Compound	Space group	Case	Method	Remark	Ionisation energy [eV]	experiment
zinc blende Si0.5Ge0.5	-	(110) slab, 5.9 Å slab, dangling bonds saturated with H	HSE06@PBE	-	5.1	-
SiP	-	neutral Si antisite on the P site (site 3 of 3) in a sheet, 36 atoms per supercell	HSE06@PBE	doubtful	5.7	-
tetragonal K2PtH4	No. 139	(100) slab, 5.7 Å thick	LDA	-	4.8	-
rhombohedral ordered PbS0.5Se0.5	No. 166	(11-20) slab, 4.2 Å thick	PBE	-	4.6	-
monoclinic In4P2AsSb	No. 8	(010) slab, 8.7 Å thick	r2SCAN	-	5.2	-
CuPt-ordered In0.5Al0.5P	No. 160	(11-20) slab, 6.1 Å thick	PBE	-	5.4	-
scrutinyite-type SnO2	-	(001) slab, 7.9 Å thick	LDA	-	7.4	SnO2 (P42/mnm): ionisation energy = 7.9 eV
baddeleyite-type HfO2	-	(001) slab, 7.9 Å thick	r2SCAN	-	7.5	-
Cd2As3I	C2/c	(001) surface, 11.7 Å film	PBEsol	-	4.9	-
rhombohedral ordered AlP0.5As0.5	No. 160	(11-20) slab, 7.9 Å thick	PBEsol	-	5.6	-
quartz (SiO2)	No. 154	(0001) slab, 9.1 Å thick	HSE06@PBE	-	9.8	SiO2 (amorphous): ionisation energy = 9.4 eV
rhombohedral WS2	-	free-standing 2D crystal, 1 monolayer	r2SCAN	-	5.9	WS2 (R3m): ionisation energy = 5.74 eV (film, 1 layer)
In5NAs4	R3m	(11-20) surface, 4.2 Å film	LDA	-	5.4	-
monoclinic ordered Ga0.2Al0.8As	No. 8	(010) slab, 8.0 Å thick	HSE06@PBE	-	5.7	-
CrSiTe3	R-3	sheet, 2 layers	HSE06	-	5.3	-
orthorhombic Cd2SnO4	-	(010) slab, 10.0 Å thick	PBEsol	-	6.0	-